{"formula": "monoclinic Zn2MgSe3", "sg": "No. 9", "case": "temperature: 300", "xc": "Boltzmann equation in PET-MAD, on a structure that the potential relaxed and DFT didn't", "Tr(κ_L)/3 at room temperature (BTE, ML interatomic potential) [W/mK]": 12.68, "highest principal lattice thermal conductivity at room temperature from the Peierls–Boltzmann equation with a machine-learned force field [W/mK]": 13.81, "lattice contribution to the thermal conductivity at room temperature, minimized over direction (Boltzmann equation, ML interatomic potential) [W/mK]": 11.18, "MLIP-based Boltzmann-transport lattice thermal conductivity anisotropy (highest/lowest direction) at room temperature": 1.24, "isotopically pure mean κ_L at room temperature (MLIP, BTE) [W/mK]": 13.29, "MLIP-predicted mean relative line width of the phonon modes at room temperature from the Peierls-Boltzmann equation [%]": 0.80, "experiment": "Zn2MgSe3 (alloy, P63mc): thermal conductivity = 2.287 W/(m K) (295 K, photopyroelectric calorimetry)"}
{"formula": "monoclinic V3Si2O8", "sg": "No. 14", "case": "temperature: 300, grain: 20", "xc": "Boltzmann equation in PET-OMat, on a structure that the potential relaxed and DFT didn't", "remark": "without scattering by spins", "Tr(κ_L)/3 at room temperature (BTE, ML interatomic potential) [W/mK]": 12.37, "highest principal lattice thermal conductivity at room temperature from the Peierls–Boltzmann equation with a machine-learned force field [W/mK]": 14.80, "lattice contribution to the thermal conductivity at room temperature, minimized over direction (Boltzmann equation, ML interatomic potential) [W/mK]": 8.83, "MLIP-based Boltzmann-transport lattice thermal conductivity anisotropy (highest/lowest direction) at room temperature": 1.68, "isotopically pure mean κ_L at room temperature (MLIP, BTE) [W/mK]": 12.39, "a-axis lattice thermal conductivity at room temperature (BTE, machine-learned potential) [W/mK]": 10.44}
{"formula": "SrMgAsO4F", "sg": "C2/c", "case": "temperature: 300", "xc": "Boltzmann equation in PET-MAD, on a structure that the potential relaxed and DFT didn't", "Tr(κ_L)/3 at room temperature (BTE, ML interatomic potential) [W/mK]": 2.90, "highest principal lattice thermal conductivity at room temperature from the Peierls–Boltzmann equation with a machine-learned force field [W/mK]": 3.29, "lattice contribution to the thermal conductivity at room temperature, minimized over direction (Boltzmann equation, ML interatomic potential) [W/mK]": 2.60, "MLIP-based Boltzmann-transport lattice thermal conductivity anisotropy (highest/lowest direction) at room temperature": 1.27, "isotopically pure mean κ_L at room temperature (MLIP, BTE) [W/mK]": 2.92, "MLIP-predicted mean relative line width of the phonon modes at room temperature from the Peierls-Boltzmann equation [%]": 2.90}
{"formula": "monoclinic YLuBaO4", "sg": "No. 14", "case": "temperature: 300", "xc": "Boltzmann equation in PET-MAD, on a structure that the potential relaxed and DFT didn't", "Tr(κ_L)/3 at room temperature (BTE, ML interatomic potential) [W/mK]": 4.84, "highest principal lattice thermal conductivity at room temperature from the Peierls–Boltzmann equation with a machine-learned force field [W/mK]": 6.65, "lattice contribution to the thermal conductivity at room temperature, minimized over direction (Boltzmann equation, ML interatomic potential) [W/mK]": 3.56, "MLIP-based Boltzmann-transport lattice thermal conductivity anisotropy (highest/lowest direction) at room temperature": 1.87, "isotopically pure mean κ_L at room temperature (MLIP, BTE) [W/mK]": 4.85, "MLIP-predicted mean relative line width of the phonon modes at room temperature from the Peierls-Boltzmann equation [%]": 2.18}
{"formula": "rhombohedral HgMgTe2", "sg": "No. 160", "case": "temperature: 300", "xc": "Boltzmann equation in PET-MAD, on a structure that the potential relaxed and DFT didn't", "Tr(κ_L)/3 at room temperature (BTE, ML interatomic potential) [W/mK]": 2.41, "highest principal lattice thermal conductivity at room temperature from the Peierls–Boltzmann equation with a machine-learned force field [W/mK]": 2.59, "lattice contribution to the thermal conductivity at room temperature, minimized over direction (Boltzmann equation, ML interatomic potential) [W/mK]": 2.04, "MLIP-based Boltzmann-transport lattice thermal conductivity anisotropy (highest/lowest direction) at room temperature": 1.27, "isotopically pure mean κ_L at room temperature (MLIP, BTE) [W/mK]": 2.43, "MLIP-predicted mean relative line width of the phonon modes at room temperature from the Peierls-Boltzmann equation [%]": 3.78}
{"formula": "orthorhombic chromium orthovanadate", "case": "temperature: 300", "xc": "Boltzmann equation in PET-OMat, on a structure that the potential relaxed and DFT didn't", "remark": "without scattering by spins", "Tr(κ_L)/3 at room temperature (BTE, ML interatomic potential) [W/mK]": 22.51, "highest principal lattice thermal conductivity at room temperature from the Peierls–Boltzmann equation with a machine-learned force field [W/mK]": 24.30, "lattice contribution to the thermal conductivity at room temperature, minimized over direction (Boltzmann equation, ML interatomic potential) [W/mK]": 20.53, "MLIP-based Boltzmann-transport lattice thermal conductivity anisotropy (highest/lowest direction) at room temperature": 1.18, "isotopically pure mean κ_L at room temperature (MLIP, BTE) [W/mK]": 22.63, "a-axis lattice thermal conductivity at room temperature (BTE, machine-learned potential) [W/mK]": 24.30}
{"formula": "monoclinic Tm2C2Te", "sg": "No. 15", "case": "temperature: 300", "xc": "Boltzmann equation in PET-OMat, on a structure that the potential relaxed and DFT didn't", "remark": "without scattering by electrons; metallic, and in good metals electrons carry most of the heat; the lattice part leaves out scattering by electrons, so may be too high", "Tr(κ_L)/3 at room temperature (BTE, ML interatomic potential) [W/mK]": 1.42, "highest principal lattice thermal conductivity at room temperature from the Peierls–Boltzmann equation with a machine-learned force field [W/mK]": 1.69, "lattice contribution to the thermal conductivity at room temperature, minimized over direction (Boltzmann equation, ML interatomic potential) [W/mK]": 1.16, "MLIP-based Boltzmann-transport lattice thermal conductivity anisotropy (highest/lowest direction) at room temperature": 1.45, "isotopically pure mean κ_L at room temperature (MLIP, BTE) [W/mK]": 1.42, "a-axis lattice thermal conductivity at room temperature (BTE, machine-learned potential) [W/mK]": 1.62}
{"formula": "Sr2Bi2Te5", "sg": "P-3m1", "case": "temperature: 300", "xc": "Boltzmann equation in PET-MAD, on a structure that the potential relaxed and DFT didn't", "Tr(κ_L)/3 at room temperature (BTE, ML interatomic potential) [W/mK]": 1.49, "highest principal lattice thermal conductivity at room temperature from the Peierls–Boltzmann equation with a machine-learned force field [W/mK]": 2.06, "isotopically pure mean κ_L at room temperature (MLIP, BTE) [W/mK]": 1.50, "MLIP-predicted mean relative line width of the phonon modes at room temperature from the Peierls-Boltzmann equation [%]": 2.17, "proportion of lattice thermal conductivity due to interband phonon tunnelling at room temperature (Boltzmann transport, machine-learned interatomic potential) [%]": 9.05, "four-phonon scattering fraction for heat-carrying phonons at room temperature (BTE, MLIP) [%]": 7.5}
{"formula": "Mg3MoN4", "sg": "Pmn21", "case": "temperature: 300", "xc": "Boltzmann equation in PET-MAD, on a structure that the potential relaxed and DFT didn't", "Tr(κ_L)/3 at room temperature (BTE, ML interatomic potential) [W/mK]": 36.63, "highest principal lattice thermal conductivity at room temperature from the Peierls–Boltzmann equation with a machine-learned force field [W/mK]": 40.11, "lattice contribution to the thermal conductivity at room temperature, minimized over direction (Boltzmann equation, ML interatomic potential) [W/mK]": 30.56, "MLIP-based Boltzmann-transport lattice thermal conductivity anisotropy (highest/lowest direction) at room temperature": 1.31, "isotopically pure mean κ_L at room temperature (MLIP, BTE) [W/mK]": 39.38, "MLIP-predicted mean relative line width of the phonon modes at room temperature from the Peierls-Boltzmann equation [%]": 0.70}
{"formula": "trigonal zirconium ditelluride (ZrTe2)", "sg": "No. 164", "case": "temperature: 300", "xc": "Boltzmann equation in PET-MAD, on a structure that the potential relaxed and DFT didn't", "Tr(κ_L)/3 at room temperature (BTE, ML interatomic potential) [W/mK]": 6.91, "highest principal lattice thermal conductivity at room temperature from the Peierls–Boltzmann equation with a machine-learned force field [W/mK]": 9.83, "lattice contribution to the thermal conductivity at room temperature, minimized over direction (Boltzmann equation, ML interatomic potential) [W/mK]": 1.06, "MLIP-based Boltzmann-transport lattice thermal conductivity anisotropy (highest/lowest direction) at room temperature": 9.31, "isotopically pure mean κ_L at room temperature (MLIP, BTE) [W/mK]": 7.01, "MLIP-predicted mean relative line width of the phonon modes at room temperature from the Peierls-Boltzmann equation [%]": 1.50}
{"formula": "orthorhombic WUO5", "sg": "No. 17", "case": "temperature: 300", "xc": "Boltzmann equation in PET-OMat, on a structure that the potential relaxed and DFT didn't", "remark": "without scattering by electrons or spins", "Tr(κ_L)/3 at room temperature (BTE, ML interatomic potential) [W/mK]": 5.94, "highest principal lattice thermal conductivity at room temperature from the Peierls–Boltzmann equation with a machine-learned force field [W/mK]": 8.41, "lattice contribution to the thermal conductivity at room temperature, minimized over direction (Boltzmann equation, ML interatomic potential) [W/mK]": 4.44, "MLIP-based Boltzmann-transport lattice thermal conductivity anisotropy (highest/lowest direction) at room temperature": 1.90, "isotopically pure mean κ_L at room temperature (MLIP, BTE) [W/mK]": 5.95, "a-axis lattice thermal conductivity at room temperature (BTE, machine-learned potential) [W/mK]": 8.41}
{"formula": "ZnNiMnO4", "sg": "P4322", "case": "temperature: 300, grain: 20", "xc": "Boltzmann equation in PET-OMat, on a structure that the potential relaxed and DFT didn't", "Tr(κ_L)/3 at room temperature (BTE, ML interatomic potential) [W/mK]": 21.23, "highest principal lattice thermal conductivity at room temperature from the Peierls–Boltzmann equation with a machine-learned force field [W/mK]": 22.70, "lattice contribution to the thermal conductivity at room temperature, minimized over direction (Boltzmann equation, ML interatomic potential) [W/mK]": 20.50, "MLIP-based Boltzmann-transport lattice thermal conductivity anisotropy (highest/lowest direction) at room temperature": 1.11, "isotopically pure mean κ_L at room temperature (MLIP, BTE) [W/mK]": 21.66, "MLIP-predicted mean relative line width of the phonon modes at room temperature from the Peierls-Boltzmann equation [%]": 0.98}
{"formula": "triclinic Cu3K2Ge5O14", "sg": "No. 2", "case": "temperature: 300", "xc": "Boltzmann equation in PET-OMat, on a structure that the potential relaxed and DFT didn't", "remark": "without scattering by spins", "Tr(κ_L)/3 at room temperature (BTE, ML interatomic potential) [W/mK]": 1.51, "highest principal lattice thermal conductivity at room temperature from the Peierls–Boltzmann equation with a machine-learned force field [W/mK]": 2.17, "lattice contribution to the thermal conductivity at room temperature, minimized over direction (Boltzmann equation, ML interatomic potential) [W/mK]": 0.77, "MLIP-based Boltzmann-transport lattice thermal conductivity anisotropy (highest/lowest direction) at room temperature": 2.80, "isotopically pure mean κ_L at room temperature (MLIP, BTE) [W/mK]": 1.52, "a-axis lattice thermal conductivity at room temperature (BTE, machine-learned potential) [W/mK]": 1.21}
{"formula": "monoclinic NaGeHP2O8", "sg": "No. 7", "case": "temperature: 300", "xc": "Boltzmann equation in PET-MAD, on a structure that the potential relaxed and DFT didn't", "Tr(κ_L)/3 at room temperature (BTE, ML interatomic potential) [W/mK]": 3.74, "highest principal lattice thermal conductivity at room temperature from the Peierls–Boltzmann equation with a machine-learned force field [W/mK]": 5.34, "lattice contribution to the thermal conductivity at room temperature, minimized over direction (Boltzmann equation, ML interatomic potential) [W/mK]": 2.85, "MLIP-based Boltzmann-transport lattice thermal conductivity anisotropy (highest/lowest direction) at room temperature": 1.87, "isotopically pure mean κ_L at room temperature (MLIP, BTE) [W/mK]": 3.75, "MLIP-predicted mean relative line width of the phonon modes at room temperature from the Peierls-Boltzmann equation [%]": 2.10}
{"formula": "kappa-aluminum oxide", "case": "temperature: 300", "xc": "Boltzmann equation in PET-MAD, on a structure that the potential relaxed and DFT didn't", "Tr(κ_L)/3 at room temperature (BTE, ML interatomic potential) [W/mK]": 9.58, "highest principal lattice thermal conductivity at room temperature from the Peierls–Boltzmann equation with a machine-learned force field [W/mK]": 11.60, "lattice contribution to the thermal conductivity at room temperature, minimized over direction (Boltzmann equation, ML interatomic potential) [W/mK]": 8.44, "MLIP-based Boltzmann-transport lattice thermal conductivity anisotropy (highest/lowest direction) at room temperature": 1.37, "isotopically pure mean κ_L at room temperature (MLIP, BTE) [W/mK]": 9.58, "MLIP-predicted mean relative line width of the phonon modes at room temperature from the Peierls-Boltzmann equation [%]": 1.04, "experiment": "Al2O3 (α, R-3c): thermal conductivity = 36 W/(m K) (300 K)"}
{"formula": "hexagonal ZnSrOSe", "sg": "No. 186", "case": "temperature: 300", "xc": "Boltzmann equation in PET-MAD, on a structure that the potential relaxed and DFT didn't", "Tr(κ_L)/3 at room temperature (BTE, ML interatomic potential) [W/mK]": 5.15, "highest principal lattice thermal conductivity at room temperature from the Peierls–Boltzmann equation with a machine-learned force field [W/mK]": 5.95, "lattice contribution to the thermal conductivity at room temperature, minimized over direction (Boltzmann equation, ML interatomic potential) [W/mK]": 3.54, "MLIP-based Boltzmann-transport lattice thermal conductivity anisotropy (highest/lowest direction) at room temperature": 1.68, "isotopically pure mean κ_L at room temperature (MLIP, BTE) [W/mK]": 5.26, "MLIP-predicted mean relative line width of the phonon modes at room temperature from the Peierls-Boltzmann equation [%]": 1.32}
{"formula": "rhombohedral CdMgTe2", "sg": "No. 160", "case": "temperature: 300", "xc": "Boltzmann equation in PET-MAD, on a structure that the potential relaxed and DFT didn't", "Tr(κ_L)/3 at room temperature (BTE, ML interatomic potential) [W/mK]": 6.38, "highest principal lattice thermal conductivity at room temperature from the Peierls–Boltzmann equation with a machine-learned force field [W/mK]": 6.67, "lattice contribution to the thermal conductivity at room temperature, minimized over direction (Boltzmann equation, ML interatomic potential) [W/mK]": 5.81, "MLIP-based Boltzmann-transport lattice thermal conductivity anisotropy (highest/lowest direction) at room temperature": 1.15, "isotopically pure mean κ_L at room temperature (MLIP, BTE) [W/mK]": 6.54, "MLIP-predicted mean relative line width of the phonon modes at room temperature from the Peierls-Boltzmann equation [%]": 1.28}
{"formula": "orthorhombic TiCr2O8", "sg": "No. 58", "case": "temperature: 300", "xc": "Boltzmann equation in PET-MAD, on a structure that the potential relaxed and DFT didn't", "Tr(κ_L)/3 at room temperature (BTE, ML interatomic potential) [W/mK]": 1.53, "highest principal lattice thermal conductivity at room temperature from the Peierls–Boltzmann equation with a machine-learned force field [W/mK]": 2.01, "lattice contribution to the thermal conductivity at room temperature, minimized over direction (Boltzmann equation, ML interatomic potential) [W/mK]": 1.09, "MLIP-based Boltzmann-transport lattice thermal conductivity anisotropy (highest/lowest direction) at room temperature": 1.86, "isotopically pure mean κ_L at room temperature (MLIP, BTE) [W/mK]": 1.53, "MLIP-predicted mean relative line width of the phonon modes at room temperature from the Peierls-Boltzmann equation [%]": 6.80}
{"formula": "V2O3", "sg": "C2/c", "case": "temperature: 300", "xc": "Boltzmann equation in PET-OMat, on a structure that the potential relaxed and DFT didn't", "remark": "without scattering by spins", "Tr(κ_L)/3 at room temperature (BTE, ML interatomic potential) [W/mK]": 16.39, "highest principal lattice thermal conductivity at room temperature from the Peierls–Boltzmann equation with a machine-learned force field [W/mK]": 18.40, "lattice contribution to the thermal conductivity at room temperature, minimized over direction (Boltzmann equation, ML interatomic potential) [W/mK]": 15.38, "MLIP-based Boltzmann-transport lattice thermal conductivity anisotropy (highest/lowest direction) at room temperature": 1.20, "isotopically pure mean κ_L at room temperature (MLIP, BTE) [W/mK]": 16.39, "a-axis lattice thermal conductivity at room temperature (BTE, machine-learned potential) [W/mK]": 15.38}
{"formula": "trigonal YLuO2S", "sg": "No. 156", "case": "temperature: 300", "xc": "Boltzmann equation in PET-MAD, on a structure that the potential relaxed and DFT didn't", "Tr(κ_L)/3 at room temperature (BTE, ML interatomic potential) [W/mK]": 12.24, "highest principal lattice thermal conductivity at room temperature from the Peierls–Boltzmann equation with a machine-learned force field [W/mK]": 13.79, "lattice contribution to the thermal conductivity at room temperature, minimized over direction (Boltzmann equation, ML interatomic potential) [W/mK]": 9.15, "MLIP-based Boltzmann-transport lattice thermal conductivity anisotropy (highest/lowest direction) at room temperature": 1.51, "isotopically pure mean κ_L at room temperature (MLIP, BTE) [W/mK]": 12.27, "MLIP-predicted mean relative line width of the phonon modes at room temperature from the Peierls-Boltzmann equation [%]": 1.16}
{"formula": "monoclinic Sn2Zn2As3P", "sg": "No. 5", "case": "temperature: 300", "xc": "Boltzmann equation in PET-MAD, on a structure that the potential relaxed and DFT didn't", "Tr(κ_L)/3 at room temperature (BTE, ML interatomic potential) [W/mK]": 18.42, "highest principal lattice thermal conductivity at room temperature from the Peierls–Boltzmann equation with a machine-learned force field [W/mK]": 19.36, "lattice contribution to the thermal conductivity at room temperature, minimized over direction (Boltzmann equation, ML interatomic potential) [W/mK]": 17.39, "MLIP-based Boltzmann-transport lattice thermal conductivity anisotropy (highest/lowest direction) at room temperature": 1.11, "isotopically pure mean κ_L at room temperature (MLIP, BTE) [W/mK]": 18.98, "MLIP-predicted mean relative line width of the phonon modes at room temperature from the Peierls-Boltzmann equation [%]": 0.88, "experiment": "ZnSnP0.5As1.5 (alloy, I-42d): thermal conductivity = 2.8 W/(m K) (300 K, flash thermal diffusivity)"}
{"formula": "popovite (Cu5O10As2)", "case": "temperature: 300", "xc": "Boltzmann equation in PET-OMat, on a structure that the potential relaxed and DFT didn't", "remark": "without scattering by spins", "Tr(κ_L)/3 at room temperature (BTE, ML interatomic potential) [W/mK]": 2.71, "highest principal lattice thermal conductivity at room temperature from the Peierls–Boltzmann equation with a machine-learned force field [W/mK]": 4.19, "lattice contribution to the thermal conductivity at room temperature, minimized over direction (Boltzmann equation, ML interatomic potential) [W/mK]": 1.26, "MLIP-based Boltzmann-transport lattice thermal conductivity anisotropy (highest/lowest direction) at room temperature": 3.33, "isotopically pure mean κ_L at room temperature (MLIP, BTE) [W/mK]": 2.71, "a-axis lattice thermal conductivity at room temperature (BTE, machine-learned potential) [W/mK]": 3.47}
{"formula": "SrZnO2", "sg": "Pnma", "case": "temperature: 300", "xc": "Boltzmann equation in PET-MAD, on a structure that the potential relaxed and DFT didn't", "Tr(κ_L)/3 at room temperature (BTE, ML interatomic potential) [W/mK]": 5.19, "highest principal lattice thermal conductivity at room temperature from the Peierls–Boltzmann equation with a machine-learned force field [W/mK]": 6.80, "lattice contribution to the thermal conductivity at room temperature, minimized over direction (Boltzmann equation, ML interatomic potential) [W/mK]": 3.51, "MLIP-based Boltzmann-transport lattice thermal conductivity anisotropy (highest/lowest direction) at room temperature": 1.93, "isotopically pure mean κ_L at room temperature (MLIP, BTE) [W/mK]": 5.24, "MLIP-predicted mean relative line width of the phonon modes at room temperature from the Peierls-Boltzmann equation [%]": 2.83}
{"formula": "orthorhombic Ga4GeO7", "sg": "No. 31", "case": "temperature: 300", "xc": "Boltzmann equation in PET-MAD, on a structure that the potential relaxed and DFT didn't", "Tr(κ_L)/3 at room temperature (BTE, ML interatomic potential) [W/mK]": 3.22, "highest principal lattice thermal conductivity at room temperature from the Peierls–Boltzmann equation with a machine-learned force field [W/mK]": 3.46, "lattice contribution to the thermal conductivity at room temperature, minimized over direction (Boltzmann equation, ML interatomic potential) [W/mK]": 2.83, "MLIP-based Boltzmann-transport lattice thermal conductivity anisotropy (highest/lowest direction) at room temperature": 1.22, "isotopically pure mean κ_L at room temperature (MLIP, BTE) [W/mK]": 3.23, "MLIP-predicted mean relative line width of the phonon modes at room temperature from the Peierls-Boltzmann equation [%]": 1.88}
{"formula": "tetragonal ZrTe4", "sg": "No. 124", "case": "temperature: 300", "xc": "Boltzmann equation in PET-MAD, on a structure that the potential relaxed and DFT didn't", "remark": "without scattering by electrons; metallic, and in good metals electrons carry most of the heat; the lattice part leaves out scattering by electrons, so may be too high", "Tr(κ_L)/3 at room temperature (BTE, ML interatomic potential) [W/mK]": 4.23, "highest principal lattice thermal conductivity at room temperature from the Peierls–Boltzmann equation with a machine-learned force field [W/mK]": 5.78, "lattice contribution to the thermal conductivity at room temperature, minimized over direction (Boltzmann equation, ML interatomic potential) [W/mK]": 3.46, "MLIP-based Boltzmann-transport lattice thermal conductivity anisotropy (highest/lowest direction) at room temperature": 1.67, "isotopically pure mean κ_L at room temperature (MLIP, BTE) [W/mK]": 4.30, "a-axis lattice thermal conductivity at room temperature (BTE, machine-learned potential) [W/mK]": 3.46}
{"formula": "orthorhombic InAgSeS", "sg": "No. 24", "case": "temperature: 300", "xc": "Boltzmann equation in PET-OMat, on a structure that the potential relaxed and DFT didn't", "Tr(κ_L)/3 at room temperature (BTE, ML interatomic potential) [W/mK]": 1.02, "highest principal lattice thermal conductivity at room temperature from the Peierls–Boltzmann equation with a machine-learned force field [W/mK]": 1.12, "lattice contribution to the thermal conductivity at room temperature, minimized over direction (Boltzmann equation, ML interatomic potential) [W/mK]": 0.92, "MLIP-based Boltzmann-transport lattice thermal conductivity anisotropy (highest/lowest direction) at room temperature": 1.22, "isotopically pure mean κ_L at room temperature (MLIP, BTE) [W/mK]": 1.02, "MLIP-predicted mean relative line width of the phonon modes at room temperature from the Peierls-Boltzmann equation [%]": 4.82}
{"formula": "tetragonal Zn2CdMgTe4", "sg": "No. 121", "case": "temperature: 300", "xc": "Boltzmann equation in PET-MAD, on a structure that the potential relaxed and DFT didn't", "Tr(κ_L)/3 at room temperature (BTE, ML interatomic potential) [W/mK]": 7.61, "highest principal lattice thermal conductivity at room temperature from the Peierls–Boltzmann equation with a machine-learned force field [W/mK]": 7.90, "lattice contribution to the thermal conductivity at room temperature, minimized over direction (Boltzmann equation, ML interatomic potential) [W/mK]": 7.04, "MLIP-based Boltzmann-transport lattice thermal conductivity anisotropy (highest/lowest direction) at room temperature": 1.12, "isotopically pure mean κ_L at room temperature (MLIP, BTE) [W/mK]": 7.84, "MLIP-predicted mean relative line width of the phonon modes at room temperature from the Peierls-Boltzmann equation [%]": 1.03}
{"formula": "orthorhombic Pt3CoO6", "sg": "No. 65", "case": "temperature: 300", "xc": "Boltzmann equation in PET-OMat, on a structure that the potential relaxed and DFT didn't", "remark": "without scattering by spins", "Tr(κ_L)/3 at room temperature (BTE, ML interatomic potential) [W/mK]": 33.43, "highest principal lattice thermal conductivity at room temperature from the Peierls–Boltzmann equation with a machine-learned force field [W/mK]": 44.08, "lattice contribution to the thermal conductivity at room temperature, minimized over direction (Boltzmann equation, ML interatomic potential) [W/mK]": 23.51, "MLIP-based Boltzmann-transport lattice thermal conductivity anisotropy (highest/lowest direction) at room temperature": 1.87, "isotopically pure mean κ_L at room temperature (MLIP, BTE) [W/mK]": 33.73, "a-axis lattice thermal conductivity at room temperature (BTE, machine-learned potential) [W/mK]": 32.69}
{"formula": "Ca2LaRuO6", "sg": "Pc", "case": "temperature: 300", "xc": "Boltzmann equation in PET-OMat, on a structure that the potential relaxed and DFT didn't", "remark": "without scattering by spins", "Tr(κ_L)/3 at room temperature (BTE, ML interatomic potential) [W/mK]": 1.66, "highest principal lattice thermal conductivity at room temperature from the Peierls–Boltzmann equation with a machine-learned force field [W/mK]": 1.77, "lattice contribution to the thermal conductivity at room temperature, minimized over direction (Boltzmann equation, ML interatomic potential) [W/mK]": 1.56, "MLIP-based Boltzmann-transport lattice thermal conductivity anisotropy (highest/lowest direction) at room temperature": 1.14, "isotopically pure mean κ_L at room temperature (MLIP, BTE) [W/mK]": 1.66, "a-axis lattice thermal conductivity at room temperature (BTE, machine-learned potential) [W/mK]": 1.59}
{"formula": "triclinic CuMn2P2O8", "sg": "No. 2", "case": "temperature: 300", "xc": "Boltzmann equation in PET-OMat, on a structure that the potential relaxed and DFT didn't", "remark": "without scattering by spins", "Tr(κ_L)/3 at room temperature (BTE, ML interatomic potential) [W/mK]": 5.79, "highest principal lattice thermal conductivity at room temperature from the Peierls–Boltzmann equation with a machine-learned force field [W/mK]": 7.03, "lattice contribution to the thermal conductivity at room temperature, minimized over direction (Boltzmann equation, ML interatomic potential) [W/mK]": 4.21, "MLIP-based Boltzmann-transport lattice thermal conductivity anisotropy (highest/lowest direction) at room temperature": 1.67, "isotopically pure mean κ_L at room temperature (MLIP, BTE) [W/mK]": 5.80, "a-axis lattice thermal conductivity at room temperature (BTE, machine-learned potential) [W/mK]": 6.66}
{"formula": "monoclinic BiLa3O6", "sg": "No. 14", "case": "temperature: 300", "xc": "Boltzmann equation in PET-MAD, on a structure that the potential relaxed and DFT didn't", "Tr(κ_L)/3 at room temperature (BTE, ML interatomic potential) [W/mK]": 0.825, "highest principal lattice thermal conductivity at room temperature from the Peierls–Boltzmann equation with a machine-learned force field [W/mK]": 1.01, "lattice contribution to the thermal conductivity at room temperature, minimized over direction (Boltzmann equation, ML interatomic potential) [W/mK]": 0.54, "MLIP-based Boltzmann-transport lattice thermal conductivity anisotropy (highest/lowest direction) at room temperature": 1.86, "isotopically pure mean κ_L at room temperature (MLIP, BTE) [W/mK]": 0.83, "MLIP-predicted mean relative line width of the phonon modes at room temperature from the Peierls-Boltzmann equation [%]": 4.82}
{"formula": "monoclinic Ga2Ag2TeSe3", "sg": "No. 5", "case": "temperature: 300", "xc": "Boltzmann equation in PET-MAD, on a structure that the potential relaxed and DFT didn't", "Tr(κ_L)/3 at room temperature (BTE, ML interatomic potential) [W/mK]": 0.889, "highest principal lattice thermal conductivity at room temperature from the Peierls–Boltzmann equation with a machine-learned force field [W/mK]": 1.01, "lattice contribution to the thermal conductivity at room temperature, minimized over direction (Boltzmann equation, ML interatomic potential) [W/mK]": 0.82, "MLIP-based Boltzmann-transport lattice thermal conductivity anisotropy (highest/lowest direction) at room temperature": 1.23, "isotopically pure mean κ_L at room temperature (MLIP, BTE) [W/mK]": 0.89, "MLIP-predicted mean relative line width of the phonon modes at room temperature from the Peierls-Boltzmann equation [%]": 4.45}